According to MACE-MPA-0 (machine-learned potential), Ti2SiGe (space group P21/c) (2 + 2 superlattice) has a ΔHf of -0.67 eV per atom.
At the r2SCAN level, ordered RhSn0.5Si0.5S (space group P-1) (4 + 4 superlattice) shows an average distance between Si and its 4 nearest neighbours of 2.444 Å.
According to PET-MAD-S 1.6 (machine-learned potential), ordered CaMgTa0.5Nb0.5N3 (space group P1) (2 + 2 superlattice) has a ΔHf of -1.32 eV per atom.
At the EAM (force field) level, MoPt2 (space group I4/mmm) shows a GH of 43.07 GPa, a Young's modulus E in the Hill approximation of 121.1 GPa, an elastic stiffness constant C11 of 278.5 GPa, an elastic stiffness constant C12 of 159.2 GPa, an elastic stiffness constant C13 of 202.3 GPa and an elastic stiffness constant C33 of 239.4 GPa.
According to PET-OMat-S (machine-learned potential), Y4AgAuMg2 (space group P4/mmm) (1 + 1 superlattice) has an incompressibility of 54 GPa.
At the PBEsol level, IrGe (space group Pnma) shows an electronic DOS in a window of about ±0.4 eV centered on the Fermi energy of 0.528 states/eV per atom.
At the HSE06 level, SrCuSi2 (space group Cmcm) shows an electronic DOS in a window of about ±0.4 eV centered on the Fermi energy of 0.251 states/eV per atom.
According to rigid-ion Morse (force field), wurtzite magnesia has a mean atomic volume of 12.1 Å3/atom. In experiments on MgO (Fm-3m), the volume is 9.34 Å³/atom (296 K, diffraction).
According to PET-MAD-S 1.6 (machine-learned potential), PtGeTe (space group P2_13) has a mean atomic volume of 20.8 Å3/atom.
At the HSE06 level, Al2SSe2 (space group I4_1md) shows a mean atomic volume of 27.4 Å3/atom.
According to PBEsol, Ti2GaC (space group R3m) has an electronic DOS in a window of about ±0.4 eV centered on the Fermi energy of 0.413 states/eV per atom.
At the HSE06+D3(BJ) level, Po3As2 (space group R-3m) shows a theoretical band gap Eg of 0.00 eV.